First-principles data

1. K2Cu3PSe in No. 160: HSE06 computed E_g 2.4 eV
2. Tl2AgVO4 in P21/m: r2SCAN+rVV10 total magnetic moment per atom 0.0 μB per atom
3. ScCo2C2 in No. 164: r2SCAN modulus of elasticity in shear 117 GPa, Young's modulus (Y) 300 GPa
4. NaCdPb2 in No. 123: r2SCAN density ρ 8.49 g/cc, energy above the convex hull of competing phases 39 meV/atom, E_coh 2.06 eV/atom, density of states at the Fermi energy 0.41 per eV per atom
5. Tl3SeF in P21/m: HSE06 computed minimum direct band gap 1.47 eV
6. cubic perovskite PbGeO3: r2SCAN mean atomic volume 11 Å³/atom [measured: PbGeO3 (R-3): volume 17.08 Å³/atom (293 K, diffraction)]
7. Ba3AlSiH5 in No. 160: r2SCAN density ρ 3.74 g/cc, energy above the convex hull of competing phases 32 meV/atom, E_coh 3.17 eV/atom
8. YFeCo3B in P6/mmm: r2SCAN ΔH_f -0.3 eV/atom
9. HfTiAl in No. 194: anisotropic Eliashberg theory in PBEsol T_c obtained by solving the anisotropic Eliashberg equations 0.8 K
10. BaCo2O4 in Ama2: r2SCAN ΔH_f -1.8 eV/atom
11. Mg3MnO4 in No. 221: r2SCAN+U B_0 161 GPa
12. CsLuO2 in P63/mmc: r2SCAN mean atomic volume 18 Å³/atom
13. AuAlO2 in No. 119: HSE06 computed minimum direct band gap 3.37 eV, density ρ 7.72 g/cc, energy above the convex hull of competing phases 141 meV/atom
14. BaGe in No. 63: r2SCAN density ρ 5.27 g/cc, energy above the convex hull of competing phases -30 meV/atom, E_coh 3.67 eV/atom, density of states at the Fermi energy 0.23 per eV per atom
15. LiCuFeF6 in Pc: r2SCAN density ρ 4.06 g/cc, energy above the convex hull of competing phases 7 meV/atom, E_coh 4.19 eV/atom
16. NaBiTi2O6 in No. 148: r2SCAN ΔH_f -2.6 eV/atom